MgNi3O7 (R-3c) by DFT-HSE06 -> calculated band gap 2.7 eV
Zn<sub>3</sub>Mn<sub>3</sub>GeReN<sub>8</sub> (R3m), double counting: fixed, bands: r2scan, kelvin: 600, wavelength: 5000 by r2SCAN+DMFT at 600 K with no U on the anions and a fixed double counting, paramagnetic, from the conductivity under 0.5 eV -> ħω_p (DMFT, σ(ω) integrated from 0 to 0.5 eV) 1.38 eV
Rb3Cu5Se5 (C2221), wavelength: 633, thickness: 10 by r2SCAN+rVV10 -> minimum principal-axis plasma energy ħω_p,min 0.11 eV, second-highest principal plasma energy divided by the highest 0.94, width of the transparency window above the lowest plasmon 1.46 eV, reflectivity at 633 nm 7 %, localised surface plasmon Q factor (−ε<sub>1</sub>/ε<sub>2</sub>) for 633 nm light 0.00, color coordinate L* 30
HfN (hafnium mononitride) (P6<sub>3</sub>/mmc), wavelength: 1000, thickness: 10 by r2SCAN, for the best-conducting or the mean polarisation (remark: above a zero of ε1 at 0.40 eV that is too damped to count) -> lowest plasmon excitation energy (polarization-averaged or polarized along the best-conducting direction) 3.31 eV
TaW3N (P4/nmm), (001) surface by DFT-r2SCAN -> work function 2.7 eV
NaSc3S4 (R-3m), (01-15) surface by DFT-PBEsol -> E<sub>surf</sub> 0.7 J/m^2
Hf<sub>3</sub>Sc<sub>2</sub>Si<sub>3</sub>C (0001) (P6<sub>3</sub>/mcm) by DFT-r2SCAN -> E<sub>surf</sub> 1.9 J/m^2
Pd5GaAs (P4/mmm) by DFT-r2SCAN -> ΔE<sub>f</sub> -0.5 eV per atom
Be<sub>4</sub>RuFe<sub>5</sub>Si<sub>6</sub> (I4/mmm) by DFT-r2SCAN -> density ρ 6.06 g/cm^3, formation energy with respect to competing phases 68 meV/atom, E<sub>coh</sub> per atom 4.83 eV per atom, N(E<sub>F</sub>) 0.05 per eV per atom
Pd<sub>5</sub>Ba (P6/mmm) by DFT-r2SCAN -> shear modulus μ 42 GPa, elastic modulus (E) 111 GPa
ZrOSe (P213) by DFT-HSE06 -> calculated smallest direct gap 3.62 eV, calculated band gap including spin-orbit coupling 2.80 eV
Ge4Se3S (P-1) by r2SCAN+rVV10 -> lattice thermal conductivity κ<sub>a</sub> at 300 K from r2SCAN BTE calculations 4.95 W m-1 K-1, lattice thermal cond. κ<sub>latt</sub> ∥ b (T = 300 K, r2SCAN, Boltzmann eq.) 4.83 W m-1 K-1, phonon thermal conductivity along the c axis at 300 K from r2SCAN Boltzmann transport calculations 2.08 W m-1 K-1, phonon mean free path at which the normalized cumulative κ<sub>L</sub> reaches 0.5 (BTE with r2SCAN, T = 300 K) 36.9 nm, mean κ<sub>lat</sub> at 300 K with no phonon–isotope scattering (r2SCAN phonon BTE) 4.15 W m-1 K-1, four-phonon (4ph) share of scattering among the phonons responsible for heat transport at 300 K from the Peierls–Boltzmann equation in r2SCAN 9.0 %
Zn2BiSb3 (P21/c), (110) surface by DFT-r2SCAN -> E<sub>surf</sub> 0.3 J/m^2
Mo<sub>2</sub>B (dimolybdenum boride) (I4/m) by DFT-r2SCAN -> ΔE<sub>f</sub> -0.3 eV per atom; vs measured: Mo2B (tetragonal, I4/mcm): formation enthalpy -106.8 kJ/mol
Hf<sub>3</sub>Se<sub>4</sub> (21-30) (P6<sub>3</sub>/m) by DFT-r2SCAN -> work function 4.3 eV
NiCoZr<sub>2</sub>GeSb (0001) (R3m), without spin polarization by DFT-r2SCAN (remark: may be polar) -> E<sub>surf</sub> 1.9 J/m^2
Be<sub>2</sub>ZnO<sub>3</sub> (Cmc2<sub>1</sub>) by DFT-HSE06 -> net spin moment 0.0 Bohr magnetons per atom
Ru<sub>4</sub>Ag<sub>3</sub>Te<sub>8</sub>SBr (Pmn2<sub>1</sub>) by Meep, on r2SCAN+rVV10 -> wire grid polarizer contrast ratio at 365 nm 42.2 dB, transmittance of the wire-grid polariser at a wavelength of 365 nm 62 %
InGeTe<sub>2</sub> (10-14) (R-3m) by r2SCAN+rVV10 -> E<sub>surf</sub> 0.4 J/m^2
Nd3HgHf3SbO14 (P3121) by DFT-HSE06 (remark: 4f levels left out) -> calculated band gap 4.3 eV
Zr<sub>6</sub>BeI<sub>12</sub> (R-3) by DFT-HSE06 -> calculated band gap 1.4 eV
gamma-FeO(OH) (Cmc21), (061) surface by r2SCAN+U+rVV10 (remark: may be polar) -> E<sub>surf</sub> 0.9 J/m^2; vs measured: FeO(OH) (lepidocrocite (γ), Cmcm): mean surface energy 0.62 J/m² (surface enthalpy, unhydrated surface)
zircon-type hafnium orthosilicate by DFT-r2SCAN -> average volume per atom 11 A^3/atom; vs measured: volume 10.73 Å³/atom (diffraction)
Bi<sub>2</sub>ZrLi<sub>2</sub> (P-3m1) by r2SCAN, with independent particles -> extinction coefficient k of the film at 365 nm 2.21, refractive index n of the film at 365 nm 2.81
Zn3Sn (Fm-3m) by DFT-r2SCAN -> density ρ 7.13 g/cm^3, formation energy with respect to competing phases 281 meV/atom, E<sub>coh</sub> per atom 1.64 eV per atom, N(E<sub>F</sub>) 0.36 per eV per atom
Cu<sub>2</sub>BaS<sub>4</sub> (P4<sub>2</sub>/mnm) by DFT-r2SCAN -> average volume per atom 22 A^3/atom
TiZrScB<sub>6</sub> (P6mm), spin-orbit: if heavy by phonons alone in r2SCAN, at 300 K -> intrinsic (phonon-limited) resistivity ρ at 300 K 8.94 uOhm cm, r2SCAN electron mean free path at 300 K, including any spin-orbit correction 22.3 nm
MgGeTeO<sub>6</sub> (P312) by DFT-r2SCAN -> average volume per atom 10 A^3/atom
Sc3ZrTiN5 (R3m) by DFT-r2SCAN -> width of the transparency window above the lowest plasmon 0.00 eV, width of the photon-energy interval showing hyperbolic behaviour 0.00 eV, chroma C* 19, color coordinate L* 44, a* value 18, CIE b* -7
TiNb2 (P-3m1) by DFT-r2SCAN -> net spin moment 0.0 Bohr magnetons per atom
MoRh<sub>2</sub>O<sub>6</sub> (P4<sub>2</sub>/mnm) by r2SCAN+U -> density ρ 6.85 g/cm^3, formation energy with respect to competing phases -36 meV/atom, N(E<sub>F</sub>) 0.18 per eV per atom
CdCa<sub>3</sub>O<sub>4</sub> (Pm-3m) by DFT-r2SCAN -> density ρ 4.54 g/cm^3, formation energy with respect to competing phases 2 meV/atom, E<sub>coh</sub> per atom 5.07 eV per atom